Calculated properties

According to vdW-DF, monoclinic ordered Ta1.5Nb0.5O5 [Cm, monoclinic] (external pressure of 4 GPa) (remark: doubtful) has a m_e* of 0.46 m₀. At the SOGGA level, cubic H6K2Pd [Fm-3m, cubic] shows a m_e* of 0.58 m₀. At the rVV10 level, monoclinic C3H8ClNO4 [P2_1/c, monoclinic] (external pressure of 3 GPa) shows a m_e* of 1.63 m₀. According to DFT (PBEsol), monoclinic F2Hf2NbO8V [Cm, monoclinic] (external pressure of 4 GPa) (remark: doubtful) has a m_e* of 2.21 m₀. According to HSEsol+SOC, trigonal F6LiPtRb [P-31c, trigonal] (remark: doubtful) has a m_e* of 6.12 m₀. According to DFT-LDA, C26H10F2N4S2 [P-1] (at 1 GPa) has a m_e* of 1.21 m₀. According to DFT-LDA, cristobalite-type GeO2 [P4_12_12, tetragonal] has a m_e* of 0.44 m₀. At the GLLB-SC level, trigonal CaO6SeZr [P312, trigonal] shows a m_e* of 0.72 m₀. At the WC level, Ta3N5 [Cmcm] (+1% biaxial strain in the (100) plane) shows a m_e* of 0.39 m₀. According to MGGAC, rhombohedral C4Cl3CoO4Pb [R3, rhombohedral] has a m_e* of 3.38 m₀. According to DFT-LDA, triclinic C10H4N2S2 [P-1, triclinic] (external pressure of 4 GPa) has a m_e* of 1.55 m₀. According to HSEsol, triclinic C10H8Br2F2N2Pd [P-1, triclinic] (external pressure of 1 GPa) has a m_e* of 1.52 m₀. At the DFT (PBEsol) level, monoclinic AlGeLiO6Si [P2, monoclinic] (-0.5% (010) biaxial strain) shows a m_e* of 0.52 m₀. At the r²SCAN+D4 level, monoclinic C2H6Hg2O6S2 [C2/c, monoclinic] (external pressure of 3 GPa) shows a m_e* of 0.66 m₀. At the DFT-LDA level, trigonal Ca2HgO3 [P-3m1, trigonal] shows a m_e* of 0.36 m₀. At the rVV10 level, monoclinic C4OS5 [Pc, monoclinic] (external pressure of 2 GPa) shows a m_e* of 1.59 m₀. At the rVV10 level, cubic Kr [Im-3m, cubic] shows a m_e* of 0.43 m₀. Measurements on Kr (solid, Fm-3m) find an electron mass of 0.5 m_e (from Wannier series of methyl iodide impurity, impurity absorption spectra). According to DFT (PBEsol), triclinic BaHSb [P1, triclinic] (remark: doubtful) has a m_e* of 0.19 m₀. According to DFT (PBEsol), tetragonal Li2O [P4_2/mnm, tetragonal] has a m_e* of 0.58 m₀. At the DFT (PBEsol) level, rhombohedral Be3S5Se2Zn4 [R3m, rhombohedral] (sheared by +2.25% between the [1-100] and [0001] axes) shows a m_e* of 0.23 m₀. At the DFT (PBEsol) level, cubic C6CoCs2N6Na [Fm-3m, cubic] (remark: doubtful) shows a m_e* of 6.16 m₀. According to HSE12s, monoclinic N4Sc2SnZn [Pm, monoclinic] has a m_e* of 0.23 m₀. According to SCAN+rVV10, tetragonal ordered Mg0.25Zn0.75Se [P-4m2, tetragonal] has a m_e* of 0.14 m₀. According to DFT (PBEsol), triclinic O12Se4TeTi [P-1, triclinic] has a m_e* of 1.40 m₀. At the rev-vdW-DF2 level, monoclinic AsSe [C2/c, monoclinic] (external pressure of 3 GPa) (remark: doubtful) shows a m_e* of 0.40 m₀. At the DFT (PBEsol) level, Bi2O2Se [Immm] (on the lattice of Bi2O2S) shows a m_e* of 0.16 m₀. In the lab, unstrained Bi2O2Se (I4/mmm) shows an electron mass of 0.13 m_e (in the basal plane, Shubnikov-de Haas oscillations). According to DFT (PBEsol), orthorhombic AgH4Rb3 [Imm2, orthorhombic] has a m_e* of 0.82 m₀. According to HSE06 hybrid DFT, monoclinic H7NSSi2 [Cc, monoclinic] has a m_e* of 0.67 m₀. According to SCAN+rVV10, rhombohedral CsScSe2 [R-3m, rhombohedral] has a m_e* of 0.54 m₀. According to mTASK, Ag3CuS2 [I41/a] (remark: doubtful: the result may have an error that comes from the set-up or the analysis) has a m_e* of 0.58 m₀. At the GLLB-SC level, tetragonal ordered Mg0.125Cd0.75Zn0.125S [P-42m, tetragonal] (external pressure of 4 GPa) shows a m_e* of 0.20 m₀. According to DFT (PBEsol), Tl2GeClBr5 [I4mm] has a m_e* of 0.23 m₀.